DFT results

compound, symmetry, system, expt., method, remark, highest zone-center phonon [cm-1]
Ni2C, I4/mcm, at 8 GPa, -, HSE06, without LO-TO splitting, 503
CsScCdBr6, P312, -, -, r2SCAN, without LO-TO splitting, 253
YCuOS, "P4/nmm, No. 129", at p = 5 GPa, -, PBEsol, without LO-TO splitting, 569
BaSrSc2Se6, Cm, -, -, MACE-MPA-0+D3(BJ) (machine-learned potential), without LO-TO splitting, 269
BSi2As, "I-42d, No. 122", -, -, PBEsol, without LO-TO splitting, 747
CaZrO3, "R3c, No. 161", -, -, rigid-ion Morse (force field), without LO-TO splitting, 905
Sn2OFBr, "Cmme, No. 67", applied [010]–[001] shear of +3.6%, -, r²SCAN+D3(BJ)-ATM, without LO-TO splitting, 430
Hf2Ti3ZrN6, "P-3m1, No. 164", -, -, PBEsol, without LO-TO splitting, 568
LiTlCd2F4Cl2, "I4mm, No. 107", at p = 1 GPa, -, HSE06, without LO-TO splitting, 453
WCu4Al3, "I4/mmm, No. 139", -, -, LDA, without LO-TO splitting, 387
SrS3, "Aea2, No. 41", cell parameters taken from BaS3, -, HSE06, without LO-TO splitting, 503
GaAl3P3Sb, "Amm2, No. 38", -, -, PBEsol, without LO-TO splitting, 412
Y2Zn6Sn, "P-3m1, No. 164", -, -, PET-MAD-S 1.6 (machine-learned potential), without LO-TO splitting, 208
Cu2TiP2, P-3m1, -, -, PET-OMAD-S (machine-learned potential), without LO-TO splitting, 348
CsLaSeTe, "R3m, No. 160", -, -, PET-OMAD-S (machine-learned potential), without LO-TO splitting, 138
In4Al2NSbAs4, Pm, +0.5% uniaxial strain along [100], -, PET-MAD-S 1.6 (machine-learned potential), without LO-TO splitting, 489
8H-SiC, "P6_3mc, No. 186", at p = 6 GPa, "SiC (3C (zinc blende), F-43m) at ambient pressure: highest zone-centre phonon 797.5 cm⁻¹ (292 K, FTIR reflectance)", r²SCAN+D4, without LO-TO splitting, 997
Cd3Zn4O7, R3m, -, -, r2SCAN, without LO-TO splitting, 585
double perovskite Cs2KAgF6, -, -, -, HSEsol, "doubtful: the cells may be in different spin or electronic states, so their differences needn't come from the stated change; without LO-TO splitting", 495
α-TeO2, -, -, "highest zone-centre phonon 786 cm⁻¹ (single crystal, 85 K, Raman scattering)", PBEsol, without LO-TO splitting, 723
Sr2IrPtIn4, "Amm2, No. 38", cell parameters taken from Sr2CoIrIn4, -, PBEsol, without LO-TO splitting, 165
SrLuAgSe3, "Cmcm, No. 63", cell parameters taken from SrLaAgSe3, -, r2SCAN, without LO-TO splitting, 171
Si3Ge2Sn, I-4m2, -, -, r2SCAN, without LO-TO splitting, 461
Co3Ag3O4, "R-3m, No. 166", -, -, r2SCAN, not the ground state; without LO-TO splitting, 662
Ga3AlPAs3, "R3m, No. 160", "+2.4% (11-20) biaxial strain, out-of-plane dimension fixed", -, r2SCAN, without LO-TO splitting, 362
cubic BaFeO3, Pm-3m, -, -, PET-OMat-S (machine-learned potential), without LO-TO splitting, 425
TaRh, Pmma, on the lattice of MoRh, -, HSE06, without LO-TO splitting, 257
Au4SiP, "R-3m, No. 166", -, -, PBEsol, without LO-TO splitting, 284
Ca4Pt, "Pm-3m, No. 221", -, -, PET-OMat-S (machine-learned potential), without LO-TO splitting, 220
GeS2, "I-42d, No. 122", (001)-plane biaxial strain: -1.5%, -, PET-OMat-S (machine-learned potential), without LO-TO splitting, 383
Zn2SnGeBi4, "I-4, No. 82", -, -, r2SCAN, without LO-TO splitting, 184
PdNiP, "P-62m, No. 189", -, -, SevenNet-0 (machine-learned potential), without LO-TO splitting, 289